Compound  Symmetry  Case  Functional  Remark  Result  measured
ZrTaCN  P3m1, no. 156  (0001) in-plane biaxial strain of -0.5%  DFT-PBE  -  density of states within about 0.2 eV of the Fermi energy 0.223 states/eV per atom; mean carrier speed at the Fermi energy 5.335 10⁵ m/s; E_strain 1.240 meV per atom; mean in-plane stress σ∥ (positive = tensile) -3.093 GPa  -
B2 MgSc  -  -  DFT-PBEsol  -  cell volume per atom 22.6 Å³ per atom  -
intermetallic SrMnBi2  I-4m2, no. 119  uniaxial [110] strain of +0.75%  MACE-MPA-0 (machine-learned potential)  -  E_strain 0.242 meV per atom; uniaxial stress (tension positive) 0.344 GPa  -
perovskite calcium manganate  Pnma, no. 62  -  DFT-PBE  not the ground state  cell volume per atom 10.7 Å³ per atom  -
HfNiGe2Si2  C2, no. 5  at p = 5 GPa  DFT-PBEsol  -  lattice constant a 4.888 angstrom; unit cell dimension b 8.060 angstrom; c-axis length 5.081 angstrom; crystal density 8.301 g/cm3; average nearest-neighbor distance 2.615 angstrom; mean distance d_avg of the 12 nearest atoms from the Hf site 2.788 angstrom  -
La3RuAl2O9 (lanthanum ruthenium aluminum oxide)  P4/mmm, no. 123  -  DFT-r2SCAN  doubtful: it includes the strain energy of another functional's geometry  E_f -3.20 eV per atom  -
PbHfO3  R3m  +2% biaxial strain in the (0001) plane  DFT-HSE06  -  calculated Eg (direct) 4.067 eV  unstrained PbHfO3 (perovskite, Pbam): band gap 3.4 eV (optical measurement)
Nb2S5  I4/mmm  -  DFT-PBE  -  E_f -0.51 eV per atom  -
zinc-blende cadmium telluride  F-43m, no. 216  +2.4% strain along [110], no Poisson relaxation  GLLB-SC  -  directionally averaged hole effective mass (harmonic mean) 0.252 m_e  unstrained CdTe (zincblende, F-43m): hole mass 0.66 m_e
10H-silicon carbide  P3m1, no. 156  uniaxial [1-100] strain of -1%  DFT-r2SCAN  -  lattice constant a 3.056 angstrom; c-axis length 25.19 angstrom; crystal density 3.248 g/cm3; average nearest-neighbor distance 1.874 angstrom; shortest Si–X distance (X in the first shell) 1.873 angstrom; longest Si bond length in the first coordination shell 1.893 angstrom  unstrained SiC (4-layer polytype, P63mc): density 3.21 g/cm³ (ceramic, sintered, mixed 4H/6H, powder with 0.6 wt% O); unstrained SiC (α-SiC X, hexagonal, P3m1): a = 3.079, c = 25.184 Å
Au2AgSb (gold silver antimonide)  P-6m2, no. 187  -  SevenNet-l3i5 (machine-learned potential)  without LO-TO splitting  highest-frequency Γ mode without LO–TO splitting 148 1/cm  -
ordered KCl0.75Br0.25  Pmmm, no. 47  (010) in-plane biaxial strain of +1.2%  LAK  -  electron effective mass m* 0.38 m_e  -
W3MoGeSi7  Cm  -  DFT-r2SCAN  -  E_f -0.29 eV per atom  -
ordered Ge0.5Si0.5O2  C2, no. 5  (001) in-plane biaxial strain of -1.2%  HSE06@PBE  -  calculated Eg (direct) 6.136 eV  -
Se (selenium)  P3121, no. 152  -  PBE+D3  -  calculated Eg 0.61 eV  band gap 1.85 eV
Zn2Cd4SeTe5  Pmm2, no. 25  -  PET-MAD-S 1.6 (machine-learned potential)  without LO-TO splitting  highest-frequency Γ mode without LO–TO splitting 191 1/cm  -
SrSnS3 (strontium tin sulfide)  P63mc, no. 186  -  DFT-r2SCAN  -  calculated Eg (direct) 0.583 eV  -
AlIn3P4  P-43m  -  DFT-PBEsol  -  directionally averaged hole effective mass (harmonic mean) 0.207 m_e  -
hexagonal cadmium(II) sulfide  -  +2.4% (11-20) biaxial strain, out-of-plane dimension fixed  DFT-PBEsol  doubtful  direction-averaged optical dielectric constant 6.392; directionally averaged long-wavelength refractive index 2.528  unstrained CdS (P63mc): electronic permittivity 5.38; unstrained CdS (wurtzite, P63mc): refractive index 2.529
CdZnW2O8 (cadmium zinc tungsten oxide)  P2, no. 3  shear strain of +1.5% between the [001] and [010] directions  DFT-PBEsol  doubtful  directionally averaged hole effective mass (harmonic mean) 1.057 m_e  -
NbMoS4 (niobium molybdenum sulfide)  P2/m, no. 10  at p = 1 GPa  DFT (LDA)  -  density of states within about 0.2 eV of the Fermi energy 0.531 states/eV per atom  -
Al3PAs2  P3m1, no. 156  -  DFT-PBE  without LO-TO splitting  highest-frequency Γ mode without LO–TO splitting 418 1/cm  -
HfSnO4 (hafnium tin oxide)  Cmmm, no. 65  +2% strain along [010], no Poisson relaxation  MACE-MPA-0 (machine-learned potential)  -  E_strain 5.936 meV per atom; uniaxial stress (tension positive) 7.332 GPa  -
Be2Si  Fm-3m  +1% biaxial strain in the (001) plane  RPBE+D3  -  density of states within about 0.2 eV of the Fermi energy 0.133 states/eV per atom; E_strain 0.754 meV per atom; mean in-plane stress σ∥ (positive = tensile) 1.041 GPa  -